According to optB86b-vdW, BaO₄ in #15 (remark: doubtful: the average over energy may be far from the value at the Fermi level itself, and can even change the other way) has a DOS near EF (about ±0.2 eV) of 1.198 states/eV per atom.
According to r2SCAN, V₁₀FeCo in #139 (remark: doubtful) has a calculated band gap of 0.00 eV.
At the r2SCAN level, CuZnGa₂ in #63 (-3% equibiaxial strain in (010)) shows a lattice parameter along the a axis of 3.705 angstrom, a lattice constant b of 8.838 angstrom, a unit-cell edge length c of 7.211 angstrom, a mass density of 7.549 g/cm3, a mean nearest-neighbor separation of 2.478 angstrom and a shortest bond length from Cu to its first coordination sphere of 2.469 angstrom.
At the HSE06 level, Pt₂CoAl₃ in #123 (remark: doubtful: it includes the strain energy of another functional's geometry) shows a ΔHf of -0.88 eV/atom.
At the r2SCAN+D3(BJ) level, iron tetrachloride (FeCl₄) in #121 shows a magnetization M of 0.80 μB/atom.
At the r2SCAN+D3(BJ) level, Sc₅PTe₄ in #71 shows a DOS near EF (about ±0.2 eV) of 0.689 states/eV per atom.
At the PBEsol level, Nb₅Mn₄Co in #123 shows a DOS near EF (about ±0.2 eV) of 0.506 states/eV per atom, a spin polarization around the Fermi energy of 15.37 % and a highest spin moment of any atom of 1.221 μ_B.
According to r2SCAN, ordered Zn₀.₇₅Hg₀.₂₅S in #25 has a ΔHf of -0.77 eV/atom.
At the MS2 level, barium magnesium tantalate (Ba₃MgTa₂O₉) in #164 (external pressure of 3 GPa) shows an average electron effective mass of 0.70 m0.
When unstrained Mo2GaC (P63/mmc) is measured, the band gap is 0 eV (a metal, no gap). At the LAK level, Mo₂GaC in #187 (strained +2.25% in shear between [11̄00] and [112̄0]) shows a calculated band gap of 0.00 eV.
At the r2SCAN level, V₅Ga₄ in #139 (+2.25% equibiaxial strain in (001), other strain components zero) shows a mean nearest-neighbor separation of 2.604 angstrom, a shortest bond length from V to its first coordination sphere of 2.578 angstrom and a distance from V to its farthest first-shell neighbor of 3.024 angstrom.
At the GW (G0W0@r2SCAN) level, ordered Cd₀.₇₅Hg₀.₂₅Se₀.₂₅S₀.₇₅ in #38 shows a calculated band gap of 1.09 eV.
At the PBEsol level, Pd8Ni3Pt in P1 shows a calculated band gap of 0.00 eV.
At the HSE06 level, ordered Ga₀.₅Al₀.₅As in #156 shows a V/N of 22.9 Å³ per atom.
According to HSE03, Ruddlesden-Popper Sr2TiO4 in I4/mmm has a calculated minimum direct band gap of 3.354 eV.
According to r2SCAN, Hf₃InP in #63 (uniaxial strain ∥ [010]: +2.4%) has a distance from Hf to its farthest first-shell neighbor of 2.512 angstrom.
According to optPBE-vdW, Cu2HgSnS2Se2 in P1 (remark: doubtful: it includes the strain energy of another functional's geometry) has a ΔHf of -0.29 eV/atom.
At the MS-PBEl level, Y₂ScIrIn₃Sn₂ in #38 (remark: doubtful: it includes the strain energy of another functional's geometry) shows a ΔHf of -0.67 eV/atom.
At the PBEsol level, CuInSiTe4 in I-4 (remark: doubtful) shows a total (electronic + ionic) dielectric constant of 14.1.
According to r2SCAN, AuZn5 in Amm2 has a ΔHf of -0.09 eV/atom.
At the PET-OMat-S (machine-learned potential) level, Fe7Ni in Pmmm shows a ΔHf of 0.01 eV/atom.
According to r2SCAN, ordered Hf₀.₅Ti₀.₅TaSi₄ in #3 has a ΔHf of -0.46 eV/atom.
At the rVV10 level, C₆H₁₄Cl₄CoSb₂ in #14 shows a ΔHf of -0.18 eV/atom.
At the HSE06 level, In₅N₃As₂ in #160 (using the In₅N₃P₂ cell parameters) shows a calculated band gap of 0.00 eV.
According to MACE-MPA-0 (machine-learned potential), chalcopyrite copper aluminum diselenide (+1.5% equibiaxial strain in (100)) has a strain energy Es of 2.287 meV per atom and a half-trace of the in-plane stress tensor (compression negative) of 1.079 GPa.
At the r2SCAN level, TiV₃In₂Si₂ in #156 shows a calculated band gap of 0.00 eV.
According to PBEsol, Ca2YFe3O8 in P4/mmm (remark: doubtful) has a ΔHf of -2.24 eV/atom.
At the PBEsol level, VMoF₆ in #139 shows a V/N of 15.6 Å³ per atom.
At the optB88-vdW level, Pd₂ZrPb₃ in #42 shows a DOS near EF (about ±0.2 eV) of 0.597 states/eV per atom.
According to r2SCAN+rVV10, Fe₂Ga₂S₅ in #164 (remark: not the ground state) has a lattice parameter along the a axis of 3.611 angstrom, a unit-cell edge length c of 15.04 angstrom, a mass density of 4.023 g/cm3 and a mean nearest-neighbor separation of 2.317 angstrom.
At the r2SCAN-L level, Al₂BN₂As in #156 shows a ΔHf of -0.71 eV/atom.
At the HSE06 level, Mn₃Pt₂Fe₃ in #166 (external pressure of 4.5 GPa) (remark: not the ground state; doubtful: the run may have ended in a false, metastable or unconverged electronic or spin state) shows a magnetization M of 2.20 μB/atom.